When BaCu2O2 (I41/amd) ([001]–[100] shear strain: +2.25%) is calculated with PBEsol (remark: doubtful), the relative permittivity ε_r (electronic contribution, averaged over directions) is 6.268 and the directionally averaged long-wavelength refractive index is 2.504.
When SrAuCuSi2 (I-4m2) is calculated with PBEsol, the electron-phonon resistivity at 300 K is 13 uOhm cm.
We ran r2SCAN on SiGe (Imm2) and found that its lattice constant a is 3.919 Å, its lattice constant b is 6.777 Å, its cell parameter along the c axis is 6.785 Å, its D_calc is 3.712 g/cm3, its mean nearest-neighbor separation is 2.378 Å and its minimum first-shell distance around Si is 2.369 Å.
We ran GAM on B2CrV (Amm2) and found that its mean density of states in a window of roughly ±0.2 eV centred on E_F is 0.535 states/eV per atom and its mean Fermi velocity ⟨v_F⟩ is 3.564 10⁵ m/s.
When BaPtZn (P63/mmc) is calculated with r2SCAN, the E_form is -0.7 eV/atom.
We ran rVV10 on Al2Se3Te2Zn2 (P-3m1) and found that its bulk modulus B_0 is 37 GPa.
We ran optB88-vdW+U on rhombohedral ZnIn2S4 (R3m) (+1.5% biaxial strain in the (0001) plane) and found that its computed minimum direct band gap is 0.305 eV. In experiments on unstrained ZnIn2S4 (R3m), the band gap is 2.86 eV (single crystal, optical absorption at room temperature).
When NaLuS2 (R-3m) (+1.5% biaxial strain in the (0001) plane) is calculated with PBEsol, the static dielectric constant ε_0 is 14.